Calculated properties

[r2SCAN] MgRh5Hg2B2 (space group P4/mbm, tetragonal): calculated band gap = 0.0 eV
[DD-r²SCANH with spin-orbit coupling] NaLi2Sb (space group Fm-3m, cubic): calculated band gap = 1.5 eV
[DD-r²SCANH with spin-orbit coupling] Rb2Li2HfSe4 (space group C222, orthorhombic): calculated band gap = 4.5 eV
[r2SCAN] CsAg(OH)2 (space group C2, monoclinic): calculated band gap = 2.9 eV
[HSE06] KNbWO6 (space group Ima2, orthorhombic): calculated band gap = 4.7 eV
[HSE06] Ba3Pb2Cl10 (space group Pnma, orthorhombic): calculated band gap = 5.3 eV
[HSE06] BPN2 (space group Pmn2_1, orthorhombic): calculated band gap = 2.5 eV
[r2SCAN] Rh2CdIn (space group P4/mmm, tetragonal): calculated band gap = 0.0 eV
[HSE06] LuHSe2 (space group Cmc2_1, orthorhombic): calculated band gap = 2.3 eV
[r²SCANh] Li2AlBS4 (space group I-4, tetragonal): calculated band gap = 4.1 eV
[r2SCAN] Y3Re (space group Pnma, orthorhombic): calculated band gap = 0.0 eV
[r²SCAN+rVV10] TaAs (space group I4_1md, tetragonal): calculated band gap = 0.0 eV
[HSE06+D3] HgHSO4 (space group P2_1/c, monoclinic): calculated band gap = 4.7 eV
[DD-r²SCANH with spin-orbit coupling] Cs3NbF8 (space group I-42m, tetragonal): calculated band gap = 9.2 eV
[HSE06] CsBrF6 (space group R-3, rhombohedral): calculated band gap = 5.3 eV
[r²SCAN+rVV10] Li2MgH4 (space group Pbam): calculated band gap = 4.1 eV
[G0W0 with spin-orbit coupling] AlTaO4 (space group I4_1md, tetragonal): calculated band gap = 4.9 eV
[PBEsol] SrCaRhH6 (space group F-43m, cubic): calculated band gap = 0.0 eV
[r²SCAN+rVV10] MoSeS (space group P3m1, trigonal): calculated band gap = 0.0 eV; vs measured: MoSeS (Janus 1H monolayer, P3m1): optical gap = 1.75 eV (monolayer, 77 K, photoluminescence)
[DD-r²SCANH with spin-orbit coupling] tetragonal PbBi2Ta2O9: calculated band gap = 2.9 eV
[HSE06] C3N4 (space group P-6m2, hexagonal): calculated band gap = 2.9 eV
[HSE06] As4O6 (space group I-43m, cubic): calculated band gap = 4.3 eV; vs measured: As4O6 (monoclinic, P21/c): band gap = 4.0 eV
[HSE06] TlVO2F2 (space group Pmc2_1, orthorhombic): calculated band gap = 3.4 eV
[HSE06+D3] Li6NI3 (space group R-3, rhombohedral): calculated band gap = 4.0 eV
[HSE06] CsVOF4 (space group P2_1/c, monoclinic): calculated band gap = 5.4 eV
[HSE06] ZrB2O4F2 (space group Amm2, orthorhombic): calculated band gap = 5.2 eV
[HSE06] GeTe (space group Imm2, orthorhombic): calculated band gap = 0.7 eV; vs measured: GeTe (amorphous): optical gap = 0.7 eV (298 K, Tauc gap)
[DD-r²SCANH with spin-orbit coupling] 3R-CuAlO2: calculated band gap = 4.0 eV
[HSE06] β-BiNbO4: calculated band gap = 3.9 eV; vs measured: optical gap = 3.36 eV (at an unstated temperature, by diffuse reflectance, on a polycrystal)
[r2SCAN] LiSn (space group P2/m, monoclinic): calculated band gap = 0.0 eV; vs measured: band gap = 0 eV (metallic, no gap)
[DD-r²SCANH] Li5Ca9(BO3)7F2 (space group P1, triclinic): calculated band gap = 8.1 eV
[HSE06] Na5PrW4O16 (space group I41/a) (remark: 4f levels left out): calculated band gap = 5.8 eV